With LDA, we obtain for PtS2Cl2 (space group C2/m) a calculated E_g^dir of 0.701 eV.

Calculations on a 2D sheet of BiSb3SeTe5 (space group Cm) (number of layers: 1) with HSE06@PBE yield a calculated E_g^dir of 1.260 eV.

With HSE06, we obtain for Sr2Bi2O2S3 (space group C2/m) a calculated E_g^dir of 2.175 eV.

Calculations on Rb2AgRhCl6 (space group Fm-3m) with MS-B86bl yield a calculated E_g^dir of 1.078 eV.

Calculations on the (11-20) surface of Ba2SnTe3 (space group P-3m1) (9.5 Å film) with PBEsol yield a calculated E_g^dir of 1.476 eV.

With PBEsol, we obtain for the LaSeO3F (010) surface (space group P21/m) (d_slab = 7.4 Å) (remark: doubtful: the cells may differ in a second way, such as a distortion that only some of them made, so their differences needn't come from the stated change) a calculated E_g^dir of 4.290 eV.

Calculations on RbAuBr4 (space group P21/c) with HSE06 yield a calculated E_g^dir of 2.632 eV.

Calculations on the Be2ZnSe3 (010) surface (space group Cc) (d_slab = 11.3 Å) with PBEsol yield a calculated E_g^dir of 2.766 eV.

With sX-LDA, we obtain for ordered BiSbS0.5Te2.5 (space group P2/m) a calculated E_g^dir of 0.285 eV.

Calculations on the ordered Mg0.5Hg0.5S (010) surface (space group Pmc21) (d_slab = 14.0 Å) with TASK yield a calculated E_g^dir of 2.474 eV.

Calculations on the LaAuS2 (001) surface (space group Pmma) (d_slab = 5.8 Å) with r2SCAN+rVV10+SOC yield a calculated E_g^dir of 1.288 eV.

With HSEsol, we obtain for BaSrAgBi (space group F-43m) (remark: doubtful) a calculated E_g^dir of 0.627 eV.

With HSE12s, we obtain for the Ba2SrAl2As4 (010) surface (space group C2/m) (d_slab = 8.3 Å) a calculated E_g^dir of 0.436 eV.

With PBEsol, we obtain for MgSnO2 (space group Ama2) a calculated E_g^dir of 2.368 eV.

With HSE06, we obtain for K3Cl2I (space group P-3m1) a calculated E_g^dir of 4.678 eV and a direction-averaged hole mass m_h (harmonic mean) of 1.294 m0.

With BEEF-vdW, we obtain for SrSiV2O8 (space group P-3) a calculated E_g^dir of 3.010 eV.

Calculations on the ordered In0.5Ga0.5As0.5Sb0.5 (010) surface (space group Cm) (d_slab = 10.8 Å) with r2SCAN+D3(BJ)-ATM yield a calculated E_g^dir of 0.952 eV.

In experiments on BaS3 (P-421m), the optical gap is 2.6 eV (give or take 0.1, at room temperature, from a Tauc plot of transmittance, on a polycrystalline film). With HSE06, we obtain for BaS3 (space group Aea2) a calculated E_g^dir of 2.192 eV.

Calculations on the HfSi2C3 (100) surface (space group Imm2) (d_slab = 8.0 Å) with HISS yield a calculated E_g^dir of 1.924 eV.

With HISS, we obtain for the Li4SrAs2 (11-20) surface (space group R-3m) (d_slab = 10.9 Å) a calculated E_g^dir of 1.873 eV.

With HISS, we obtain for the (010) surface of PbSnSTe (space group Cm) (8.6 Å film) a calculated E_g^dir of 1.597 eV.

Calculations on the GaTaO4 (110) surface (space group C2/m) (d_slab = 7.2 Å) with HSE12s yield a calculated E_g^dir of 5.728 eV.

With HSE06, we obtain for the ZnIn2SnSb4 (100) surface (space group I-42m) (d_slab = 12.8 Å) a calculated E_g^dir of 0.839 eV.

Calculations on the (100) surface of AgZn2BO4 (space group I-42m) (9.5 Å film) with LDA yield a calculated E_g^dir of 0.657 eV.

Calculations on the (100) surface of CdZn4O5 (space group I-4) (11.0 Å film) with r2SCAN+D4 yield a calculated E_g^dir of 1.077 eV.

Calculations on the Y2Te3 (100) surface (space group Fddd) (d_slab = 8.6 Å) with PBEsol yield a calculated E_g^dir of 0.742 eV.

Calculations on Rb3LuF6 (space group C2/m) with HSE06 yield a calculated E_g^dir of 7.954 eV.

Calculations on the Mg2TaN3 (100) surface (space group Cmc21) (d_slab = 15.2 Å) with HSE06 yield a calculated E_g^dir of 4.062 eV.

Experimentally, BaTiO3 (tetragonal, P4mm) has a smallest direct gap of 3.05 eV (single crystal, 298 K, from k^2 extrapolation, optical absorption edge). Calculations on BaTiO3 (space group C2/m) with HISS+SOC yield a calculated E_g^dir of 6.233 eV.

Calculations on Hf3TiS8 (space group R-3m) with HSE06+D3 yield a calculated E_g^dir of 1.405 eV.

Calculations on a (100) slab of CsCdAs (thickness t ≈ 9 Å (ordered-cell indices), Sb substitution at the outermost As sites) with HISS yield a calculated E_g^dir of 1.096 eV.

Calculations on the ordered Sn0.5Ge0.5O2 (110) surface (space group I41md) (d_slab = 9.2 Å) with HISS yield a calculated E_g^dir of 4.551 eV.